Simulation summary

## 8H-silicon carbide, B_C (site 3 of 4), x_B = 3.12%
DFT-PBE results
length of lattice vector a: 3.104 Å
unit-cell parameter c: 20.36 Å
doped-site bond distance d_avg, averaged over the 4 nearest neighbours: 1.956 Å
ΔV_atom/V_atom: 0.680 %

## rock-salt SnSe [Fm-3m], Bi substituting for Sn, 6.25% Bi
DFT-PBEsol results
length of lattice vector a: 5.961 Å
doped-site bond distance d_avg, averaged over the 6 nearest neighbours: 2.983 Å
ΔV_atom/V_atom: 0.467 %

## Nb2CN [R-3m, No. 166], Zr_Nb, on 1 of 14 sublattice sites
DFT (LDA) results
length of lattice vector a: 3.120 Å
unit-cell parameter c: 15.29 Å
doped-site bond distance d_avg, averaged over the 6 nearest neighbours: 2.234 Å
ΔV_atom/V_atom: 0.792 %

## Co2NiCu2Al5 [P4mm], Si substituting for Al (site 1 of 5), 10% Si
DFT-PBEsol results
length of lattice vector a: 2.849 Å
unit-cell parameter c: 14.65 Å
doped-site bond distance d_avg, averaged over the 14 nearest neighbours: 2.635 Å
ΔV_atom/V_atom: -0.927 %

## PdNiSi [P-62m, No. 189], Ge_Si (next to 3 Ni and 6 Pd), x_Ge = 11.1%
DFT-r2SCAN results
length of lattice vector a: 6.098 Å
unit-cell parameter c: 3.512 Å
doped-site bond distance d_avg, averaged over the 9 nearest neighbours: 2.527 Å
ΔV_atom/V_atom: 0.858 %

## MoSSe [P6_3mc, No. 186]
PBE+D3(BJ) results
length of lattice vector a: 3.212 Å
unit-cell parameter c: 12.38 Å

## HfTa2C3 [P-3m1, No. 164], N_C (next to 3 Hf and 3 Ta), on 1 of 12 sublattice sites
DFT-PBEsol results
length of lattice vector a: 3.175 Å
unit-cell parameter c: 7.756 Å
doped-site bond distance d_avg, averaged over the 6 nearest neighbours: 2.274 Å
ΔV_atom/V_atom: -0.406 %

## ScAlN2 [P-3m1, No. 164], Ti_Sc (site 1 of 2), on 1 of 12 sublattice sites
DFT-r2SCAN results
length of lattice vector a: 3.015 Å
unit-cell parameter c: 14.82 Å
doped-site bond distance d_avg, averaged over the 6 nearest neighbours: 2.124 Å
ΔV_atom/V_atom: -0.943 %

## KNaTiO3 [C2/c, No. 15]
DFT-PBEsol results
length of lattice vector a: 5.761 Å
b-axis lattice constant: 10.99 Å
unit-cell parameter c: 5.441 Å
mass per unit volume: 3.073 g/cm^3
average nearest-neighbor distance ⟨dNN⟩: 2.067 Å
conventional unit-cell parameter β: 97.55 degrees

## SbNbS4 [P-6m2]
PBE+D3(BJ) results
length of lattice vector a: 3.420 Å
unit-cell parameter c: 11.98 Å

## In6Al2N7As [Cm], Mg substituting for In (site 5 of 6), 1 in 12
DFT-PBE results
length of lattice vector a: 24.36 Å
b-axis lattice constant: 3.457 Å
unit-cell parameter c: 6.179 Å
doped-site bond distance d_avg, averaged over the 4 nearest neighbours: 2.122 Å
ΔV_atom/V_atom: -1.358 %

## TiSi2O6 [C222, No. 21], Nb_Ti, on 1 of 4 sublattice sites
DFT-PBEsol results
length of lattice vector a: 5.076 Å
b-axis lattice constant: 9.545 Å
unit-cell parameter c: 5.901 Å
doped-site bond distance d_avg, averaged over the 4 nearest neighbours: 1.898 Å
ΔV_atom/V_atom: 1.237 %

## SnSi4C5 [P3m1]
DFT-PBE results
length of lattice vector a: 3.194 Å
unit-cell parameter c: 13.14 Å

## IGZO (InGaZnO4) [R3m, No. 160], Mg_Zn, on 1 of 4 sublattice sites
DFT-PBE results
length of lattice vector a: 3.366 Å
unit-cell parameter c: 26.02 Å
doped-site bond distance d_avg, averaged over the 4 nearest neighbours: 2.013 Å
ΔV_atom/V_atom: -0.185 %

## CrMnAlSb [P2_1, No. 4]
DFT-PBE results
length of lattice vector a: 4.958 Å
b-axis lattice constant: 4.964 Å
unit-cell parameter c: 4.975 Å
mass per unit volume: 6.936 g/cm^3
average nearest-neighbor distance ⟨dNN⟩: 2.530 Å
conventional unit-cell parameter β: 91.13 degrees

## tricobalt tetrasulfide (Co3S4) [Fd-3m, No. 227], Ni_Co (4-fold site), x_Ni = 8.33%
DFT-PBEsol results
length of lattice vector a: 9.159 Å
doped-site bond distance d_avg, averaged over the 4 nearest neighbours: 2.133 Å
ΔV_atom/V_atom: 0.347 %

## spinel cadmium indate
DFT-PBE results
length of lattice vector a: 9.332 Å
mass per unit volume: 6.638 g/cm^3
average nearest-neighbor distance ⟨dNN⟩: 2.219 Å
average nearest-neighbor distance around Cd (CN = 4): 2.234 Å
experiment: a = 9.167 Å (spinel), density = 6.92 g/cm³ (spinel, powder)

## GaAlNP [P3m1, No. 156]
DFT (LDA) results
length of lattice vector a: 3.455 Å
unit-cell parameter c: 11.33 Å
mass per unit volume: 4.018 g/cm^3
average nearest-neighbor distance ⟨dNN⟩: 2.046 Å
minimum atomic pair distance r_min: 1.869 Å

## CdTe, (10-10) film, about 12 Å thick
DFT-PBE results
length of lattice vector a: 4.682 Å
b-axis lattice constant: 7.677 Å
average nearest-neighbor distance ⟨dNN⟩: 2.817 Å
distance between the outermost atomic planes: 9.975 Å

## In2GaSb2Bi [Imm2, No. 44]
DFT-PBEsol results
length of lattice vector a: 4.558 Å
b-axis lattice constant: 4.578 Å
unit-cell parameter c: 19.20 Å
mass per unit volume: 6.231 g/cm^3
average nearest-neighbor distance ⟨dNN⟩: 2.761 Å
minimum atomic pair distance r_min: 2.698 Å

## sodium antimonide (Na3Sb) [Immm, No. 71]
DFT-PBEsol results
length of lattice vector a: 5.266 Å
b-axis lattice constant: 5.270 Å
unit-cell parameter c: 7.410 Å
mass per unit volume: 3.080 g/cm^3
average nearest-neighbor distance ⟨dNN⟩: 3.220 Å
average nearest-neighbor distance around Sb (CN = 8): 3.220 Å
experiment: Na3Sb (hexagonal, P63/mmc): density = 2.67 g/cm³ (calculated density)

## NaTiSi2O6 [C2/c]
DFT-PBE results
length of lattice vector a: 9.932 Å
b-axis lattice constant: 8.833 Å
unit-cell parameter c: 5.311 Å
experiment: a = 9.692, b = 8.874, c = 5.301 Å (single crystal, single-crystal X-ray diffraction, on the paper's own axes)

## wurtzite boron phosphide
DFT-PBEsol results
length of lattice vector a: 3.180 Å
unit-cell parameter c: 5.275 Å

## In3GaPAs3 [Pmm2]
DFT-PBEsol results
length of lattice vector a: 4.188 Å
b-axis lattice constant: 8.399 Å
unit-cell parameter c: 5.936 Å
mass per unit volume: 5.328 g/cm^3
average nearest-neighbor distance ⟨dNN⟩: 2.505 Å
average nearest-neighbor distance around As (CN = 4): 2.578 Å

## SrCaSi [Pnma, No. 62], As_Si, x_As = 12.5%
DFT-PBEsol results
length of lattice vector a: 7.937 Å
b-axis lattice constant: 4.876 Å
unit-cell parameter c: 9.047 Å
doped-site bond distance d_avg, averaged over the 9 nearest neighbours: 3.276 Å
ΔV_atom/V_atom: -0.484 %

## Al3GaN4 [P6_3mc, No. 186]
DFT-PBE results
length of lattice vector a: 6.297 Å
unit-cell parameter c: 5.084 Å
mass per unit volume: 3.932 g/cm^3
average nearest-neighbor distance ⟨dNN⟩: 1.910 Å
average nearest-neighbor distance around N (CN = 4): 1.921 Å

## Al4P3As [Amm2, No. 38], Pb_Al (next to 1 As and 3 P), on 1 of 16 sublattice sites
DFT-PBE results
length of lattice vector a: 3.970 Å
b-axis lattice constant: 7.920 Å
unit-cell parameter c: 11.22 Å
doped-site bond distance d_avg, averaged over the 4 nearest neighbours: 2.714 Å
ΔV_atom/V_atom: 2.597 %

## β-silver bismuth selenide
DFT-PBEsol results
length of lattice vector a: 4.132 Å
unit-cell parameter c: 19.26 Å
experiment: a = 4.165, c = 19.793 Å (diffraction)

## LaOBiTe2 [Cmme, No. 67], As_Te (5-fold site), on 1 of 12 sublattice sites
DFT-PBEsol results
length of lattice vector a: 5.978 Å
b-axis lattice constant: 5.991 Å
unit-cell parameter c: 15.72 Å
d_avg (doped site to nearest atom): 2.632 Å
ΔV_atom/V_atom: -1.039 %

## Ge2PBr, I_Br in a sheet, on 1 of 8 sublattice sites
DFT-PBEsol results
length of lattice vector a: 3.735 Å
b-axis lattice constant: 4.428 Å
distance between the outermost atomic planes: 8.683 Å
doped-site bond distance d_avg, averaged over the 2 nearest neighbours: 2.858 Å
relative change in area per atom: 0.257 %

## Janus SnSSe [P3m1]
PBE+D3(BJ) results
length of lattice vector a: 3.754 Å
unit-cell parameter c: 5.908 Å
mass per unit volume: 5.291 g/cm^3
average nearest-neighbor distance ⟨dNN⟩: 2.643 Å
average nearest-neighbor distance around Sn (CN = 6): 2.657 Å

## PdSeS [Pca2_1, No. 29]
r2SCAN+rVV10 results
length of lattice vector a: 7.679 Å
b-axis lattice constant: 5.730 Å
unit-cell parameter c: 5.623 Å